In5Al3P4As4 (Cm, No. 8); PBEsol; lattice constant a 17.91 Å; lattice constant b 4.115 Å; lattice constant c 13.68 Å; density 4.542 g/cm³; mean distance to the nearest neighbour 2.473 Å; β of the conventional cell 128.5 °
Pt3Zn5 (Pmm2), +1.5% biaxial strain in the (001) plane; PBE; lattice constant a 4.610 Å; lattice constant b 5.720 Å; lattice constant c 4.569 Å; density 12.57 g/cm³; mean distance to the nearest neighbour 2.637 Å; shortest distance from Zn to its first shell of neighbours 2.614 Å
Ru2Rh (Cmcm, No. 63), (100)-plane biaxial strain: -3%; r2SCAN; lattice constant a 8.316 Å; lattice constant b 4.547 Å; lattice constant c 4.158 Å; density 12.88 g/cm³; mean distance to the nearest neighbour 2.586 Å; shortest distance from Rh to its first shell of neighbours 2.593 Å
ZnS (P6_3mc, No. 186), uniaxial [0001] strain of +1.5%; PBEsol; lattice constant a 3.775 Å; lattice constant c 50.26 Å; density 4.174 g/cm³; mean distance to the nearest neighbour 2.324 Å; shortest distance from Zn to its first shell of neighbours 2.323 Å; longest distance from Zn to its first shell of neighbours 2.339 Å; vs experiment: unstrained ZnS (16-layer polytype, P63mc): a = 3.82, c = 50.08 Å (diffraction); unstrained ZnS (phase not stated): density 4.08 g/cm³ (CVD)